With HSEsol, we obtain for linzhiite (iron disilicide) ([001] axis strained uniaxially by -2%) a lowest zone-center optical phonon frequency (negative if imaginary) of 237.3 1/cm. Calculations on Ti3Mo3IrCu [R3, No. 146] with PBEsol yield a C33 of 309.6 GPa, a C44 of 120.8 GPa, a Voigt-Reuss-Hill Poisson ratio ν_VRH of 0.306, a polycrystalline longitudinal sound velocity of 5.978 km s⁻¹, a shear sound speed (polycrystalline) of 3.159 km s⁻¹ and a ΘD (elastic) of 428.5 K. With EAM (force field), we obtain for Ag9Cu [P4/mmm] (remark: without LO-TO splitting) a top zone-centre optical mode of 191 1/cm. With LDA, we obtain for ZnGa2GeO6 [P-3m1] a compression modulus of 102 GPa. With r²SCAN+D3(BJ), we obtain for CdHg2Zn2Te5 [R3m] a reciprocal of the direction-averaged inverse hole effective mass of 0.118 m₀. Calculations on Cu3Ni [Pmm2, No. 25] with revTPSS yield a N(E) within ~0.2 eV of EF of 0.532 states/eV per atom and a Fermi-surface average of vF of 4.526 10⁵ m/s. Calculations on Ti3C2N [P-3m1, No. 164] ([1-100] axis strained uniaxially by +0.8%) with SevenNet-l3i5 (machine-learned potential) yield a lowest zone-center optical phonon frequency (negative if imaginary) of 174.7 1/cm. With r2SCAN, we obtain for BaCaMo2O8 [I-4] an atomic volume of 14.9 Å^3/atom. With r2SCAN, we obtain for AlIn3NP3 [Cm] an atomic volume of 21.3 Å^3/atom. Calculations on CsZn4BiAs2 [P4/mmm, No. 123] with PBEsol yield a lowest zone-center optical phonon frequency (negative if imaginary) of -38.81 1/cm. With HSE12, we obtain for CaGe2Zn2 [I4/mmm, No. 139] a N(E) within ~0.2 eV of EF of 0.139 states/eV per atom. Calculations on CdSn [Pm-3m] with r²SCAN+SOC yield a N(E) within ~0.2 eV of EF of 0.471 states/eV per atom. With HSEsol, we obtain for In5NP2As2 [R3m, No. 160] (pressurized to 3 GPa) a calculated energy band gap of 0.00 eV. Calculations on TaRh3 [P63/mmc, No. 194] with optB86b-vdW yield a N(E) within ~0.2 eV of EF of 0.677 states/eV per atom. Calculations on ordered Hg0.5Zn0.5S [Pna21, No. 33] ((001) biaxial strain, ε = +1%) with Stillinger-Weber (force field) yield a lowest zone-center optical phonon frequency (negative if imaginary) of 55.62 1/cm. Calculations on ScNi4Au [F-43m, No. 216] with PBEsol yield an atomic volume of 12.7 Å^3/atom. Calculations on LiGaSSe [I212121, No. 24] with r2SCAN yield a lowest zone-center optical phonon frequency (negative if imaginary) of 90.75 1/cm. With mBJ, we obtain for B4NAs2Sb [I-42m, No. 121] (pressurized to 0.5 GPa) a calculated min. direct gap of 2.121 eV. Calculations on Ga4AlN2As3 [R3m, No. 160] ((0001) biaxial strain, ε = +1%) with r2SCAN (remark: without LO-TO splitting) yield a top zone-centre optical mode of 690 1/cm. Calculations on In2GaPSb2 [P3m1] with PBEsol+D3(BJ) yield an atomic volume of 28.3 Å^3/atom. With WC, we obtain for NiAu2In4 [R-3m, No. 166] a N(E) within ~0.2 eV of EF of 0.419 states/eV per atom. With TM, we obtain for KYS2 [P-3m1, No. 164] an atomic volume of 25.7 Å^3/atom. In the lab, KYS2 (R-3m) shows a volume of 25.54 Å³/atom (293 K, diffraction). Calculations on Ru4RhAl [P-6m2, No. 187] with PET-MAD-S 1.6 (machine-learned potential) yield an atomic volume of 13.6 Å^3/atom. With GLLB-SC, we obtain for zinc-blende CdTe [F-43m] (at 2 GPa) a calculated energy band gap of 1.51 eV. In the lab, CdTe (zinc blende, F-43m) at ambient pressure shows a band gap of 1.5 eV. Calculations on barium titanium trisulfide [Cmmm, No. 65] with r²SCAN+SOC yield an atomic volume of 22.7 Å^3/atom. Experimentally, BaTiS3 (P63/mmc) has a volume of 22.92 Å³/atom (diffraction). With r²SCAN+SOC, we obtain for V2Ir3In [P4/mmm, No. 123] a N(E) within ~0.2 eV of EF of 0.980 states/eV per atom. Calculations on PdGaSn [F-43m] (on the lattice of PdAlSn) with HSE06 yield a N(E) within ~0.2 eV of EF of 0.268 states/eV per atom and a Fermi-surface average of vF of 12.44 10⁵ m/s. With PBEsol, we obtain for CuLa2N2 [I4/mmm] (remark: without LO-TO splitting) a top zone-centre optical mode of 605 1/cm. Calculations on ordered In0.5Ga0.5S0.5Te0.5 [P-3m1, No. 164] ((0001) biaxial strain, ε = -1.5%) with rVV10 (remark: without LO-TO splitting) yield a top zone-centre optical mode of 259 1/cm. With r2SCAN, we obtain for Al2NP [P3m1, No. 156] (remark: without LO-TO splitting) a top zone-centre optical mode of 753 1/cm. Calculations on LiScSn2O6 [R3, No. 146] ([0001] axis strained uniaxially by -2.4%) with r2SCAN yield a lowest zone-center optical phonon frequency (negative if imaginary) of 182.4 1/cm. Calculations on MoPt6Zn [P4/mmm] with PBEsol yield a N(E) within ~0.2 eV of EF of 0.670 states/eV per atom, a polycrystalline shear modulus in the Voigt-Reuss-Hill approximation of 105.7 GPa, an E_VRH of 280.2 GPa, a C11 of 377.9 GPa, a C12 of 212.4 GPa and a C13 of 214.6 GPa.